r2SCAN meta-GGA gives the (01-12) face of CdGe2Se2 in P-3m1 a γ_surf of 0.50 J m⁻².
r2SCAN meta-GGA gives the (21-31) face of ZnPd3Ca2 in R-3m a γ_surf of 1.12 J m⁻².
r2SCAN meta-GGA gives BeZr4B7 in Cmm2 a net spin moment of 0.00 μB/atom.
r2SCANh predicts that In4GeS4 in Pa-3 has an E_form of -0.67 eV/atom.
r2SCAN meta-GGA gives Sr2AlSbO6 in Fm-3m a ρ_calc of 5.94 g/cc, a ΔE vs. competing phases of -28 meV per atom and an E_coh of 5.46 eV/atom.
r2SCAN meta-GGA gives δ′-LiAl3 in Pm-3m a ρ_calc of 2.29 g/cc, a ΔE vs. competing phases of 10 meV per atom, an E_coh of 3.18 eV/atom and a DOS at the Fermi level of 0.30 per eV per atom.
r2SCAN+rVV10 gives Li2RbI2Br in P-4m2 a net spin moment of 0.00 μB/atom.
r2SCAN meta-GGA predicts that manganese silicon nitride in Pna21 (remark: without LO-TO splitting) has a highest Γ-point phonon frequency of 945 cm-1.
r2SCAN meta-GGA predicts that LaSb3Te7Se2 in C2221 has a ρ_calc of 5.51 g/cc, a ΔE vs. competing phases of 114 meV per atom and an E_coh of 2.93 eV/atom.
r2SCAN meta-GGA gives AlTi2O in P63/mmc a shear modulus of elasticity of 109 GPa and a Young's modulus of 268 GPa.
r2SCAN meta-GGA predicts that CaLa(PO4)F2 in Cc has a compression modulus of 98 GPa.
r2SCAN meta-GGA predicts that NiZn2 in Cmmm has an atomic volume of 12.3 Å3/atom.
HSE06 hybrid DFT gives NiKO2 in P-1 (temperature: 300) a Γ_4ph/Γ_total of heat-carrying modes (300 K, BTE, HSE06) of 6.8 % and a phonon mean free path at which the normalized cumulative κL reaches 0.5 (BTE with HSE06, T = 300 K) of 10.0 nm.
AMSET without the carriers' screening of phonons (r2SCAN's bands fitted to HSE06's, with spin-orbit coupling) gives Ba3C4N2 in P21/c (temperature: 900, bands: hse06, carriers: electrons, doping: 19) an n-type carrier mobility at 900 K computed with AMSET of 1 cm2/V·s, an AMSET electron mobility along the second-best axis at 900 K of 1 cm2/V·s, a relative contribution of polar optical phonons to electron scattering in the pure crystal at 900 K of 97 %, a 1/τ_POP (electrons, pure crystal, 900 K) of 1386.8 per ps, an AMSET-calculated mobility at 900 K for an electron concentration of 10¹⁹ cm⁻³ of 1 cm2/V·s and an n-type electrical conductivity from AMSET at a carrier density of 10¹⁹ cm⁻³ and T = 900 K of 1 S/cm.
In experiments on SiC (F-43m), the volume is 10.35 Å³/atom (diffraction). HSE06 hybrid DFT gives 3C-SiC in F-43m an atomic volume of 10.3 Å3/atom.
r2SCAN meta-GGA gives Re3CoOs in Amm2 a compression modulus of 359 GPa.